Calculated properties

mercury(II) sulfate (F-43m) / GGA-PBEsol (remark: without LO-TO splitting) / highest phonon wavenumber at q = 0 (without LO–TO splitting) 1103 cm⁻¹
AgAlO2 (R-3m) / LDA (remark: without LO-TO splitting) / highest phonon wavenumber at q = 0 (without LO–TO splitting) 622 cm⁻¹; vs measured: highest zone-centre phonon 711 cm⁻¹ (3-layer polytype, powder, Raman)
ordered WSe1.25Te0.75 (P3m1) / PET-OMAD-S+D3(BJ) (machine-learned potential) (remark: without LO-TO splitting) / highest phonon wavenumber at q = 0 (without LO–TO splitting) 300 cm⁻¹
ordered Si0.5Ge0.25Sn0.25 (Pm), ε_biax = +4.5% in the (010) plane, all other strains zero / GGA-PBE (remark: without LO-TO splitting) / highest phonon wavenumber at q = 0 (without LO–TO splitting) 385 cm⁻¹
B2 iron monoaluminide, ε_biax = +1.6% in the (001) plane, all other strains zero / PET-OMat-S (machine-learned potential) (remark: without LO-TO splitting) / highest phonon wavenumber at q = 0 (without LO–TO splitting) 322 cm⁻¹
PdCoGeSi (Pmn21) / PET-OMat-S (machine-learned potential) (remark: without LO-TO splitting) / highest phonon wavenumber at q = 0 (without LO–TO splitting) 415 cm⁻¹
hexagonal close-packed nickel / r²SCAN (remark: without LO-TO splitting) / highest phonon wavenumber at q = 0 (without LO–TO splitting) 292 cm⁻¹
CdZn2O3 (I-4m2) / GGA-PBEsol (remark: without LO-TO splitting) / highest phonon wavenumber at q = 0 (without LO–TO splitting) 511 cm⁻¹
In4PAs3 (I-42m) / PBE+D3(BJ) (remark: without LO-TO splitting) / highest phonon wavenumber at q = 0 (without LO–TO splitting) 303 cm⁻¹
ordered Cd0.5Hg0.5Te (P3m1), uniaxially strained by +1% along [11-20] / GGA-PBE (remark: without LO-TO splitting) / highest phonon wavenumber at q = 0 (without LO–TO splitting) 133 cm⁻¹
CaF2 (Fm-3m), +1% biaxial strain in the (001) plane / SevenNet-0+D3(BJ) (machine-learned potential) (remark: without LO-TO splitting) / highest phonon wavenumber at q = 0 (without LO–TO splitting) 305 cm⁻¹; vs measured: unstrained CaF2 (fluorite, Fm-3m): highest zone-centre phonon 323 cm⁻¹ (single crystal, 300 K, Raman spectroscopy)
AgNaO (P4/mmm), at 2.5 GPa / PET-OMAD-S (machine-learned potential) (remark: without LO-TO splitting) / highest phonon wavenumber at q = 0 (without LO–TO splitting) 630 cm⁻¹
KNa2SbI6 (P4/m) / PET-MAD-S 1.6 (machine-learned potential) (remark: without LO-TO splitting) / highest phonon wavenumber at q = 0 (without LO–TO splitting) 242 cm⁻¹
SnHgS2 (Pm) / LDA (remark: without LO-TO splitting) / highest phonon wavenumber at q = 0 (without LO–TO splitting) 221 cm⁻¹
ordered Sn0.125Ge0.125Si0.75 (R3m) / SevenNet-0 (machine-learned potential) (remark: without LO-TO splitting) / highest phonon wavenumber at q = 0 (without LO–TO splitting) 405 cm⁻¹
TcO3 (Pm-3m) / GGA-PBE (remark: without LO-TO splitting) / highest phonon wavenumber at q = 0 (without LO–TO splitting) 620 cm⁻¹
zinc-blende InP (F-43m), -3% biaxial strain in the (001) plane / Vashishta (force field) (remark: without LO-TO splitting) / highest phonon wavenumber at q = 0 (without LO–TO splitting) 334 cm⁻¹; vs measured: unstrained InP (zinc blende (B3), F-43m): highest zone-centre phonon 306.9 cm⁻¹ (confocal micro-Raman)
AgCuI2 (P3m1) / GFN1-xTB (tight binding) (remark: without LO-TO splitting) / highest phonon wavenumber at q = 0 (without LO–TO splitting) 179 cm⁻¹
NbTa2O6 (P-3m1) / GGA-PBE (remark: without LO-TO splitting) / highest phonon wavenumber at q = 0 (without LO–TO splitting) 595 cm⁻¹
MgLa2TiO6 (R-3) / GGA-PBEsol (remark: without LO-TO splitting) / highest phonon wavenumber at q = 0 (without LO–TO splitting) 719 cm⁻¹; vs measured: MgLa2TiO6 (P21/c): highest zone-centre phonon 722.2 cm⁻¹ (powder, Raman)
diindium pentatelluride (I4/m) / r²SCAN (remark: without LO-TO splitting) / highest phonon wavenumber at q = 0 (without LO–TO splitting) 192 cm⁻¹
ordered MgSn0.5Si0.5As2 (C2) / MACE-MPA-0 (machine-learned potential) (remark: without LO-TO splitting) / highest phonon wavenumber at q = 0 (without LO–TO splitting) 364 cm⁻¹
Pb3HfTi2O9 (Cm) / SevenNet-l3i5+D3(BJ) (machine-learned potential) (remark: without LO-TO splitting) / highest phonon wavenumber at q = 0 (without LO–TO splitting) 794 cm⁻¹
K5AgS3 (P-62m), lattice parameters set to K5AgSe3 values / PET-MAD-S 1.6 (machine-learned potential) (remark: without LO-TO splitting) / highest phonon wavenumber at q = 0 (without LO–TO splitting) 238 cm⁻¹
Au2CuSn3 (P63/mcm) / GGA-PBEsol (remark: without LO-TO splitting) / highest phonon wavenumber at q = 0 (without LO–TO splitting) 196 cm⁻¹
PtHg2 (P4/mmm) / PET-MAD-S 1.6 (machine-learned potential) (remark: without LO-TO splitting) / highest phonon wavenumber at q = 0 (without LO–TO splitting) 162 cm⁻¹
zirconium monosilicide (Fm-3m) / r2SCAN+rVV10 (remark: without LO-TO splitting) / highest phonon wavenumber at q = 0 (without LO–TO splitting) 355 cm⁻¹
Mg2ScNbO6 (P4/mmm) / MACE-MPA-0 (machine-learned potential) (remark: without LO-TO splitting) / highest phonon wavenumber at q = 0 (without LO–TO splitting) 796 cm⁻¹
KMgAs (P4/nmm), +1.5% (100) biaxial strain / PW91 (remark: without LO-TO splitting) / highest phonon wavenumber at q = 0 (without LO–TO splitting) 301 cm⁻¹
ordered CdS0.5Se0.5 (P-4m2), uniaxially strained by +1% along [100] / Stillinger-Weber (force field) (remark: without LO-TO splitting) / highest phonon wavenumber at q = 0 (without LO–TO splitting) 367 cm⁻¹
ordered W0.5Mo0.5N (Pmm2), uniaxially strained by +0.75% along [010] / GGA-PBEsol (remark: without LO-TO splitting) / highest phonon wavenumber at q = 0 (without LO–TO splitting) 584 cm⁻¹
RuCuAl2 (P4/mmm) / PET-OMat-S (machine-learned potential) (remark: without LO-TO splitting) / highest phonon wavenumber at q = 0 (without LO–TO splitting) 412 cm⁻¹